{"compound": "Al4NiLaGe2", "space_group": "#166", "method": "r2SCAN", "lattice constant a [Å]": 4.123, "lattice constant c [Å]": 31.77, "density [g/cm³]": 4.801, "mean distance to the nearest neighbour [Å]": 2.539, "shortest distance between two atoms [Å]": 2.384}
{"compound": "PtK2TeSe", "space_group": "#12", "method": "r2SCAN", "calculated band gap [eV]": 1.03}
{"compound": "Ta3Nb4N7", "space_group": "Amm2", "system": "O substituting for N (site 1 of 7), 7.14% O", "method": "MVS", "density of states within about 0.4 eV of the Fermi level [states/eV per atom]": 0.142}
{"compound": "Ti3La4O12", "space_group": "#148", "method": "optPBE-vdW", "calculated widest gap near the Fermi level [eV]": 3.117, "calculated gap between filled and empty levels [eV]": 3.117, "expt.": "band gap 3.95 eV (powder, diffuse reflectance onset)"}
{"compound": "Ru2W", "space_group": "#15", "system": "Nb dopant on a W site (Nb(W)), 1 in 16", "method": "r2SCAN", "lattice constant a [Å]": 5.403, "lattice constant b [Å]": 5.402, "lattice constant c [Å]": 12.12, "mean distance from the doped site to its 12 nearest neighbours [Å]": 2.777, "change in volume per atom [%]": 0.272}
{"compound": "AgLiK2Rb2As2", "space_group": "#2", "method": "PBEsol", "formation energy [eV/atom]": -0.41}
{"compound": "Ca5Ir3O12", "space_group": "P-62m", "system": "Bi substituting for Ir, 1 in 6", "method": "HSE06", "substitution energy [eV]": -0.67}
{"compound": "VBa2O4", "space_group": "#139", "system": "(0 0 1)-oriented surface, 13.3 Å film", "method": "HSE06", "largest spin moment on one atom [μB]": 0.976}
{"compound": "Zn3Cd4MgS8", "space_group": "#8", "method": "vdW-DF-C09", "calculated widest gap near the Fermi level [eV]": 1.584, "calculated gap between filled and empty levels [eV]": 1.584}
{"compound": "Ga4NPAs2", "space_group": "#121", "system": "(1 0 0)-oriented surface, 5.3 Å film", "method": "AM05", "ionization energy [eV]": 4.72}
{"compound": "TiMo3Se8", "space_group": "Pmm2", "system": "neutral Se vacancy (site 3 of 4), 48-atom cell", "method": "LDA", "density of states within about 0.4 eV of the Fermi level [states/eV per atom]": 0.409}
{"compound": "CoTiSi", "space_group": "#129", "system": "neutral Co antisite on the Si site (Co(Si)), 24-atom cell, from the pure elements", "method": "PBEsol", "formation energy [eV]": 2.40}
{"compound": "AgYSe2", "space_group": "#164", "method": "PBEsol", "remark": "without LO-TO splitting", "highest zone-center phonon frequency [cm-1]": 203}
{"compound": "Nb2AlTiC4", "space_group": "#12", "method": "HSE06", "density of states within about 0.2 eV of the Fermi level [states/eV per atom]": 0.159}
{"compound": "BaSiTe3", "space_group": "P-1", "method": "HSE06", "calculated band gap [eV]": 1.79}
{"compound": "Al8Pt6Si", "space_group": "#148", "method": "LDA", "density of states within about 0.4 eV of the Fermi level [states/eV per atom]": 0.187}
{"compound": "Zr3PdZn2", "space_group": "P4/mmm", "system": "(110) surface, 9.4 Å film", "method": "HSE06", "density of states within about 0.2 eV of the Fermi level [states/eV per atom]": 0.806}
{"compound": "Bi2PdY", "space_group": "#129", "system": "(1 0 1)-oriented surface, 8.2 Å film", "method": "vdW-DF3-opt2", "calculated band gap [eV]": 0.00}
{"compound": "BeSeO", "space_group": "#198", "method": "MS2", "calculated band gap [eV]": 1.99}
{"compound": "InCu2Rh", "space_group": "#119", "system": "(1 0 0)-oriented surface, 3.9 Å film", "method": "r2SCAN", "work function [eV]": 4.35}
{"compound": "Pb4SnSe5", "space_group": "Immm", "system": "(100) surface, 4.3 Å film", "method": "AM05", "remark": "doubtful: it includes the strain energy of another functional's geometry", "surface energy [J/m2]": 0.22}
{"compound": "Cr4V3", "space_group": "#160", "system": "(11-20)-oriented surface, 6.1 Å film", "method": "HSE06", "work function [eV]": 4.91}
{"compound": "CaZn", "space_group": "R-3m", "system": "Li substituting for Zn, 1 in 14", "method": "r2SCAN", "substitution energy [eV]": 0.83}
{"compound": "AlTi8", "space_group": "#139", "method": "vdW-DF3-opt2", "density of states within about 0.2 eV of the Fermi level [states/eV per atom]": 1.261}
{"compound": "Cu6Ta7", "space_group": "#166", "method": "HSE06", "density of states within about 0.4 eV of the Fermi level [states/eV per atom]": 0.546}
{"compound": "Ba2Mg2Ga", "space_group": "C2/c", "system": "(010) surface, 11.1 Å film", "method": "PBEsol", "density of states within about 0.2 eV of the Fermi level [states/eV per atom]": 0.855}
{"compound": "KNa2P", "space_group": "Pmmn", "system": "(010) surface, 9.6 Å film", "method": "HSE12", "ionization energy [eV]": 2.96}
{"compound": "Bi2Sb2Ga2Te9", "space_group": "C2/m", "system": "sheet, 2 layers", "method": "rVV10", "remark": "doubtful", "work function [eV]": 5.04}
{"compound": "VNbCSn", "space_group": "P-3m1", "system": "Zr substituting for V, 1 in 8", "method": "PET-OMat-S (machine-learned potential)", "substitution energy [eV]": -0.53}
{"compound": "Ni12Mn3Ta", "space_group": "#123", "method": "MACE-MPA-0 (machine-learned potential)", "elastic constant C44 [GPa]": 126.6, "Poisson's ratio (Hill average)": 0.288}
{"compound": "Hf4S4SeTe3", "space_group": "#156", "system": "P dopant on a S site (P(S)) (site 2 of 4), 1 in 12", "method": "r2SCAN+D3(BJ)", "substitution energy [eV]": 2.50}
{"compound": "cubic CdMn7O12", "method": "PBEsol+DMFT", "largest lasting moment of a d shell in the paramagnet [μB]": 3.947, "largest instantaneous moment of a d shell [μB]": 4.028}